Calculated properties

Mg2ScS3 (space group P-3m1) by DFT-r2SCAN → cell volume per atom 17.6 Å3/atom
trigonal CsYCu2Sb2 (space group P-3m1) by r2SCAN+rVV10 → cell volume per atom 27.4 Å3/atom
monoclinic Ga2TeSe2 (space group Cc) by r2SCAN+rVV10 → cell volume per atom 26.6 Å3/atom [lab value: Ga2TeSe2 (I41md): volume 28.26 Å³/atom (diffraction)]
orthorhombic YMgPt2Ga4 (space group Amm2) by DFT-r2SCAN → cell volume per atom 17.7 Å3/atom
monoclinic Na3YU2Te6 (space group C2/m) by r2SCAN+rVV10 → cell volume per atom 32.4 Å3/atom
orthorhombic YAu3 (space group Pmmn) by DFT-r2SCAN → cell volume per atom 19.8 Å3/atom
C14H11NO4 (space group C2/c) by r2SCAN+rVV10 → cell volume per atom 9.3 Å3/atom
monoclinic Hf4ZrIn (space group C2/m) by DFT-r2SCAN → cell volume per atom 22.2 Å3/atom